Calculated properties

| Compound | Space group | Case | Method | Magnetic moment [μB/atom] | lab value |
|---|---|---|---|---|---|
| Li$_{2}$MgMn$_{3}$O$_{8}$ | R-3m, rhombohedral | -1.2% [0001] uniaxial strain | r²SCAN | 0.64 | Li2MgMn3O8 (P4332): net moment = 0.643 μB/atom (roughly, at 1.8 K, by magnetisation measurements, on a polycrystal) |